First-principles data

formula  symmetry  case  measured  method  remark  result
Na4OBr2  I4/mmm  -  a = 4.521, c = 14.908 Å (diffraction)  DFT-PBEsol  -  ρ_calc 2.964 g cm⁻³; average nearest-neighbor distance 2.445 Å; lattice constant a 4.495 Å; c 14.85 Å; nearest-neighbor distance averaged over Na atoms 2.258 Å
Hf2V3Fe  P63/mmc  (10-10) surface, 13.3 Å film  -  DFT-r2SCAN  -  workfunction 3.60 eV
SrAg2GeS4  I222  point defect Cu_{Ag}, 1 in every 8 substituted  -  r²SCAN+D3(BJ)  -  substitutional energy -0.02 eV
AuSnAs (gold tin arsenide)  P1  neutral point defect Sn_{As}, 36-atom simulation cell, with respect to the elemental phases  -  DFT-HSE06  doubtful: it includes the strain energy of another functional's geometry  defect formation energy 0.60 eV